DFT results

## Pb4MgSe5 (space group C2/m), (1 0 0) surface plane, 18.3 Å thick film
HSE results
calculated direct band gap: 1.544 eV

## HBiSe2O6 (space group Cmc21), two-dimensional crystal, thickness of 3 layers
HSE06+D3(BJ) results
calculated direct band gap: 3.642 eV

## BiSb3S2Te4 (space group Pm)
r2SCAN+D4 results
calculated direct band gap: 0.469 eV

## ordered Mg0.2Cd0.2Zn0.6Te (space group R3m), (11-20) surface plane, 8.8 Å thick film
AM05 results
calculated direct band gap: 2.043 eV

## HfS2 (space group R-3m), sheet, 1 layer
HSEsol results
calculated direct band gap: 2.899 eV

## ScSeCl (space group Pmmn)
GW (G0W0@r2SCAN) results
calculated direct band gap: 3.030 eV

## RhAsS (space group P213)
MVS results
calculated direct band gap: 1.871 eV

## TlKO (space group C2/m), (0 1 0) surface plane, 5.4 Å thick film
GGA-PBEsol results
calculated direct band gap: 0.769 eV

## Pb2MgS2Se (space group P3m1), (11-20) surface plane, 6.1 Å thick film
WC results
calculated direct band gap: 0.916 eV

## ordered Na0.5Li0.5O (space group P63/mmc), (11-20) surface plane, 6.6 Å thick film
HSE results
calculated direct band gap: 3.855 eV

## CaZn2Sb2 (space group Amm2), (110) surface, 12.2 Å film
HSE results
remark: doubtful: the cells may differ in a second way, such as a distortion that only some of them made, so their differences needn't come from the stated change
calculated direct band gap: 0.965 eV
measured: bulk CaZn2Sb2 (P-3m1): band gap 0.26 eV (polycrystal, thermal gap from the Seebeck maximum)

## LaOAt (space group P4/nmm)
HSE06+D3 results
calculated direct band gap: 4.306 eV

## BaKSb (space group F-43m), (1 1 0) surface plane, 17.3 Å thick film
LAK results
calculated direct band gap: 1.169 eV

## VSr2N3 (space group C2/c)
HISS+SOC results
calculated direct band gap: 3.027 eV

## SnCa2S4 (space group Pbam)
r2SCAN+D3(BJ) results
calculated direct band gap: 1.186 eV

## ZnHg2Te3 (space group I-4m2), (1 0 0) surface plane, 9.0 Å thick film
r2SCAN+D3(BJ) results
calculated direct band gap: 1.135 eV

## Rb2HOCl (space group P21/m), (0 1 0) surface plane, 8.8 Å thick film
GGA-PBEsol results
calculated direct band gap: 3.357 eV

## Mg2CdS2Se (space group Cmc21), (010) surface, 3.6 Å film
LDA results
calculated direct band gap: 2.845 eV

## Tl2SeI4 (space group I4/mmm), (101) surface, 17.6 Å film
r2SCAN+SOC results
calculated direct band gap: 1.542 eV

## TaInO3 (space group C2/m), (1 0 0) surface plane, 9.5 Å thick film
HSE results
calculated direct band gap: 1.536 eV

## Ga2InN2As (space group P3m1), (11-20) surface plane, 3.6 Å thick film
HSE results
calculated direct band gap: 2.870 eV

## CuLi5O4 (space group C2/m), (1 0 0) surface plane, 4.5 Å thick film
HSEsol results
calculated direct band gap: 2.682 eV

## Al2Te5 (space group C2/m), two-dimensional crystal, 1L
rVV10 results
calculated direct band gap: 1.341 eV

## Cd2Mg2KAs3 (space group R-3m), (11-20) surface plane, 11.0 Å thick film
HISS results
calculated direct band gap: 1.502 eV

## ZnWO4, (001) film, about 8 Å thick ({101} on the underlying tetragonal axes)
GW (G0W0@r2SCAN) results
calculated direct band gap: 4.510 eV

## In2Sb4Te9 (space group Cm)
HSE06+D3 results
calculated direct band gap: 0.737 eV
m_h* (harmonic average over directions): 0.301 m_e

## Zn3SSe2 (space group Cc), (0 1 0) surface plane, 17.6 Å thick film
LDA results
calculated direct band gap: 1.555 eV

## NbAl2KO6 (space group C2/c), (0 0 1) surface plane, 5.7 Å thick film
HISS+SOC results
calculated direct band gap: 6.323 eV

## Rb2Se5 (space group C2/m), (0 1 0) surface plane, 8.5 Å thick film
r²SCAN results
calculated direct band gap: 1.365 eV

## Sr2SiO4 (strontium orthosilicate) (space group P21/m), (0 1 0) surface plane, 14.2 Å thick film
HSE results
calculated direct band gap: 5.046 eV

## RbGeF2Cl (space group P21/m), (0 1 0) surface plane, 9.0 Å thick film
optB88-vdW results
calculated direct band gap: 3.691 eV

## CdAs2 (cadmium diarsenide) (space group P21/c), (0 1 0) surface plane, 8.0 Å thick film
HSE results
calculated direct band gap: 0.847 eV